Calculations on WSnS<sub>2</sub>Se<sub>2</sub> (P2/m, #10) with DFT (LDA) yield an atomic volume of 20.9 Å³ per atom.
With GW (G₀W₀@LDA), we obtain for Sr<sub>3</sub>SiSe (P3m1, #156) a calculated E<sub>g</sub> (direct) of 1.205 eV.
Calculations on CdI2-type MgCl<sub>2</sub> with PBE+D3(BJ) yield a bulk elastic modulus of 22 GPa.
With PBE+D3(BJ), we obtain for Ga<sub>2</sub>In<sub>6</sub>Se<sub>5</sub>S<sub>3</sub> (P3m1, #156) (-1.5% axial strain in the [1-100] direction) an average lateral strain of 0.411 %.
Calculations on Zr<sub>3</sub>HfO<sub>8</sub> (P1, #1) with DFT (PBEsol) (remark: doubtful: it includes the strain energy of another functional's geometry) yield an E<sub>form</sub> of -3.57 eV atom⁻¹.
Calculations on AlGaCu<sub>2</sub>O<sub>4</sub> (P2/m, #10) (under 2.5 GPa pressure) with DFT (PBE) yield a CBM effective mass of 0.53 m_e.
Calculations on Zn<sub>3</sub>MgO<sub>4</sub> (Amm2, #38) (-2% axial strain in the [100] direction) with PET-OMAD-S (machine-learned potential) yield a strain energy of 1.898 meV/atom and a uniaxial stress (tension positive) of -2.453 GPa.
With PBE+D3, we obtain for a 2D sheet of GaTe a frequency of the lowest Γ-point optical mode (negative values denote imaginary frequencies) of 43.30 cm^-1.
With LAK, we obtain for Mg<sub>4</sub>S<sub>2</sub>SeTe (Imma, #74) (ordering with Imma symmetry, 46% of pairs unlike) a calculated band gap E<sub>g</sub> of 1.40 eV.
When GaP (F-43m) is measured, the volume is 20.24 Å³/atom (diffraction). Calculations on 2H-GaP with GFN1-xTB (tight binding) yield an atomic volume of 22.5 Å³ per atom.
With DFT (PBEsol), we obtain for WSnO<sub>5</sub> (Cc, #9) (-1% axial strain in the [010] direction) (remark: doubtful) a CBM effective mass of 1.43 m_e.
Calculations on SnCdSi<sub>2</sub>O<sub>7</sub> (C2, #5) (+0.75% (001) biaxial strain) with DFT (PBEsol) yield a CBM effective mass of 0.35 m_e.